Calculated properties

HISS run on monoclinic YSO (C2/m), Cm site ordering, fraction of unlike pairs = 54% (remark: doubtful: it includes the strain energy of another functional's geometry) finished: energy relative to the Cm ordering with 82% unlike pairs = 292.0 meV atom⁻¹
HISS run on CoPtNi6 (P-6m2) finished: theoretical Eg = 0.00 eV
PET-OMat-S (machine-learned potential) run on Sn10SSeTe8 (C2/m) (remark: without LO-TO splitting) finished: highest optical phonon frequency at Γ = 158 cm^-1
r²SCAN+rVV10 run on rhombohedral silver thiogallate (R-3m), strained +0.75% in shear between [11-20] and [1-100] (remark: doubtful) finished: conduction-band effective mass = 0.32 m_e
DFT-HSE06 run on tetragonal Li2CdGeS4 (I-42m) finished: volume per atom = 21.2 Å³ per atom [measured: Li2CdGeS4 (Pmn21): volume 21.10 Å³/atom (296 K, diffraction)]
DFT-PBEsol run on LiAuF2 (R-3m) finished: volume per atom = 11.7 Å³ per atom
DFT-r2SCAN run on tetragonal LiHg2AlSe4 (I-4) finished: incompressibility = 44 GPa
rev-vdW-DF2 run on trigonal TiNbSnS6 (P-31c) finished: formation energy = -0.99 eV/atom
DFT-r2SCAN run on monoclinic TaPt5 (C2/m) finished: incompressibility = 273 GPa
rev-vdW-DF2 run on Hf5S3Se6Te (P3m1) finished: D(E) averaged from about 0.4 eV below to about 0.4 eV above EF = 0.181 states/eV per atom
SOGGA run on α-SrSiO3 (C2/c) finished: theoretical smallest valence-to-conduction band gap at the same k-point = 4.683 eV
PBEsol+DMFT run on tetragonal CdMnO3 (I4/mcm) (remark: not the ground state) finished: long-time d-shell moment in the paramagnet (maximum over sites) = 2.924 Bohr magnetons, largest instantaneous d-shell moment m_inst = 3.130 Bohr magnetons
DFT-HSE06 run on CuAu-ordered Ga2PAs finished: theoretical Eg = 1.79 eV [measured: Ga2PAs (alloy, F-43m): band gap 2.0 eV (300 K)]
DFT-PBEsol run on PdF2-type nickel(II) fluoride (Pa-3) finished: total magnetic moment per atom = 0.67 Bohr magnetons per atom
DFT-HSE06 run on orthorhombic LiAg4 (Immm) finished: theoretical Eg = 0.00 eV
DFT-r2SCAN run on orthorhombic Ru4Pt (Immm), fixed Ru4Ni cell finished: D(E) averaged from about 0.2 eV below to about 0.2 eV above EF = 0.771 states/eV per atom